With DFT (LDA), we obtain for MgPd₂Pt (P4/mmm, tetragonal) a volume of 14.5 Å³/atom.

With hybrid DFT (HSE06), we obtain for Ge₂Ir (P6/mmm, hexagonal) (remark: doubtful) a mean Fermi velocity of 6.816 10⁵ m/s.

Calculations on Cu3Cd (Pm-3m) with DFT (r2SCAN) yield an electron-phonon coupling constant λ of 0.246 and an electrons' mean free path at 300 K of 20.83 nm.

Calculations on A15 V3Sn (Pm-3n) with r2SCAN+D3(BJ) yield a formation energy of -0.13 eV/atom. As measured, it has a formation enthalpy of -66.9 kJ/mol (cubic, 298 K).

With DFT-PBEsol, we obtain for AuBa₂CaSr (P4/mmm, tetragonal) (remark: without LO-TO splitting) a highest zone-center phonon of 191 cm-1.

With hybrid DFT (HSE06), we obtain for Mg₄PbSeTe₄ (I4/mmm, tetragonal) (at 2 GPa) a calculated band gap of 0.90 eV.

With G0W0+BSE, we obtain for RbAlTe2 (I4/mcm) (on the lattice of KAlTe2) a refractive index at 589 nm with excitons of 2.591.

Calculations on ordered AuIn₀.₅Al₀.₅SSe (P1, triclinic) with HISS yield a bulk modulus of 27 GPa.

Calculations on NbMoS3Se (P3m1) with r2SCAN+rVV10 yield a volume of 19.4 Å³/atom.

Calculations on monoclinic AsSi (C2/m, monoclinic) (at 3 GPa) with r2SCAN+D3(BJ) yield a volume of 20.8 Å³/atom.

With DFT-PBEsol, we obtain for Ca3Ag2Ga (P4/mmm) a volume of 23.9 Å³/atom.

With DD-r2SCANH, we obtain for Li₂O₄Rb₂Sn (C2/m, monoclinic) a calculated smallest direct gap of 6.193 eV.

Calculations on As₂Rh₂Sr (I4/mmm, tetragonal) (+2.4% uniaxial strain along [001]) with DFT-PBEsol yield a density of states within about 0.2 eV of the Fermi level of 0.557 states/eV per atom, an energy relative to the unstrained cell of 1.508 meV/atom and a uniaxial stress, positive in tension of 1.224 GPa.

Calculations on C₂TaV₂ (R3̄m, rhombohedral) with DFT (r2SCAN) yield a formation energy of -0.64 eV/atom.

Calculations on S₃Se₃SnTi₂ (P3m1, trigonal) with HSE06+D3(BJ) (remark: doubtful) yield a calculated band gap of 0.21 eV.

Calculations on LaRb₂S₄Sc (P3̄m1, trigonal) (on the lattice of Rb2YScS4) with HISS yield a calculated band gap of 3.20 eV.

Calculations on CaS₂Y (P4/mmm, tetragonal) with hybrid DFT (HSE06) (remark: doubtful: it includes the strain energy of another functional's geometry) yield a formation energy of -2.22 eV/atom.

With hybrid DFT (HSE06), we obtain for HfO₃Sr (Cmcm, orthorhombic) (+3% biaxial strain in the (010) plane, other dimensions held) a calculated smallest direct gap of 5.370 eV. In experiments on HfO3Sr (Pnma), the band gap is 6.1 eV (film, spectroscopic ellipsometry).

Calculations on BBaF₂InO₃ (P6₃/m, hexagonal) with r2SCAN-L (remark: doubtful) yield a hole mass (harmonic mean over directions) of 3.082 m_e.

Calculations on β-MoGe2 (I4/mmm) (-1.6% uniaxial strain along [001]) with OFR2 yield a density of states within about 0.2 eV of the Fermi level of 0.162 states/eV per atom, a mean Fermi velocity of 4.022 10⁵ m/s, an energy relative to the unstrained cell of 3.966 meV/atom and a uniaxial stress, positive in tension of -5.734 GPa.

With DFT-PBEsol, we obtain for Pd2Si (I4/mmm) a bulk modulus of 189 GPa.

With r2SCAN+SOC, we obtain for IrTi₄Zn (P4/mmm, tetragonal) a volume of 15.7 Å³/atom.

Calculations on AuInS₂ (R3̄m, rhombohedral) (+1% uniaxial strain along [0001]) with mTASK yield a calculated band gap of 1.92 eV.

With optB88-vdW, we obtain for Nb (Fddd, orthorhombic) (at 6 GPa) a volume of 17.8 Å³/atom. In experiments on Nb (Im-3m) at ambient pressure, the volume is 18.56 Å³/atom (diffraction).

With hybrid DFT (HSE06), we obtain for CaIr₄Y (F4̄3m, cubic) (+3% biaxial strain in the (001) plane) a volume of 18.2 Å³/atom.

Calculations on As₆Cu₂GePb₃ (P1, triclinic) with BEEF-vdW (remark: doubtful: it includes the strain energy of another functional's geometry) yield a formation energy of 0.10 eV/atom.

With hybrid DFT (HSE06), we obtain for SrCuZn2Ga (Imm2) a formation energy of -0.23 eV/atom.

Calculations on BaMg₅P₄ (P3̄m1, trigonal) (+1.5% uniaxial strain along [1-100]) with DD-r2SCANH yield a calculated band gap of 1.76 eV.

Calculations on TiV2RuN2 (Imm2) with HISS yield a volume of 10.5 Å³/atom.

With DFT (r2SCAN), we obtain for BeAl2SiN4 (I-42m) a static dielectric constant of 8.6.

Calculations on Mg2Cd3S5 (R-3m) (+2% biaxial strain in the (10-10) plane, other dimensions held) with SCAN0 yield a calculated band gap of 2.91 eV.

Calculations on Co₄Ir (I4/m, tetragonal) with DFT-PBEsol yield a volume of 11.1 Å³/atom.